Task: estimate the GFN1-xTB (tight binding) result for zinc-blende CuCl (space group F-43m, No. 216).
Answer: volume 20.9 Å³ per atom
Measurements on CuCl (F-43m) find a volume of 19.90 Å³/atom (diffraction).

Task: estimate the DFT (PBEsol) result for monoclinic CsHSb2MoO9 (space group P21/c, No. 14).
Answer: volume 16.2 Å³ per atom

Task: estimate the r2SCAN meta-GGA result for rhombohedral Ti2AlC (space group R3m, No. 160).
Answer: volume 13.9 Å³ per atom

Q: What does PET-MAD-S 1.6 (machine-learned potential) give for ZrMoCN (space group R3m)?
A: The volume is 11.3 Å³ per atom.

Q: What does HISS give for orthorhombic NbCu2 (space group Immm, No. 71)?
A: The volume is 13.7 Å³ per atom.

Q: What does r2SCAN meta-GGA give for orthorhombic Lu4CS3 (space group Cmmm, No. 65)?
A: The volume is 18.5 Å³ per atom.

Q: What does DFT (PBEsol) give for rhombohedral Sc3Ti5N8 (space group R-3m, No. 166) (+2% uniaxial strain parallel to [1-100])?
A: The volume is 10.0 Å³ per atom.

Q: What does r2SCAN meta-GGA give for orthorhombic Cs3KRb2O6 (space group Imm2, No. 44)?
A: The volume is 24.0 Å³ per atom.

Q: What does r2SCAN meta-GGA give for Sc4AsS4 (space group C2/m)?
A: The volume is 20.4 Å³ per atom.

Task: estimate the r2SCAN meta-GGA result for monoclinic Ga6N3As2Sb (space group Cm, No. 8).
Answer: volume 17.3 Å³ per atom

Q: What does HSE06 hybrid DFT give for Nb3Si2 (space group P4/mbm)?
A: The volume is 15.7 Å³ per atom.

Q: What does DFT (PBEsol) give for cubic RuIrCuZn (space group F-43m, No. 216)?
A: The volume is 13.3 Å³ per atom.

Q: What does LDA+SOC give for tetragonal ScTa2Ga4 (space group I4/mmm, No. 139) (+0.75% (001) biaxial strain)?
A: The volume is 16.5 Å³ per atom.

Q: What does HSE06+D3(BJ) give for trigonal HfPt2Se3Te3 (space group P3m1, No. 156)?
A: The volume is 22.5 Å³ per atom.

Q: What does DFT (PBEsol) give for trigonal SrY2S3 (space group P-3m1, No. 164) (ordered, space group P-3m1, 33% unlike pairs)?
A: The volume is 22.0 Å³ per atom.

Q: What does PET-OMAD-S (machine-learned potential) give for monoclinic ordered Sn0.5Ge0.1875Si0.3125 (space group Pm, No. 6)?
A: The volume is 27.1 Å³ per atom.

Task: estimate the DFT-LDA result for tetragonal AuAlGeSe4 (space group I-4, No. 82).
Answer: volume 23.3 Å³ per atom

Q: What does GFN1-xTB (tight binding) give for cubic MgBe3Se4 (space group P-43m, No. 215) (-3% (001) biaxial strain)?
A: The volume is 18.0 Å³ per atom.

Task: estimate the MACE-MPA-0 (machine-learned potential) result for YTiPt6 (space group P4/mmm).
Answer: volume 16.5 Å³ per atom

Task: estimate the optPBE-vdW result for orthorhombic UPt2 (space group Cmcm, No. 63) (remark: doubtful).
Answer: volume 19.8 Å³ per atom
Experimentally, it has a volume of 18.61 Å³/atom (diffraction).

Task: estimate the DFT (PBEsol) result for rhombohedral Cs5AuAsP (space group R-3m, No. 166) (ordered, space group R-3m, 100% unlike pairs).
Answer: volume 37.4 Å³ per atom

Q: What does DFT (PBEsol) give for tetragonal Sr2ZrTiO6 (space group P4/mmm, No. 123)?
A: The volume is 13.0 Å³ per atom.

Q: What does CHGNet 0.3.0+D3(BJ) (machine-learned potential) give for Cd3Hg2S5 (space group Imm2) (+0.75% biaxial strain in the (001) plane)?
A: The volume is 25.6 Å³ per atom.

Task: estimate the Stillinger-Weber (force field) result for tetragonal ordered HgSe0.2Te0.8 (space group I-4m2, No. 119).
Answer: volume 32.5 Å³ per atom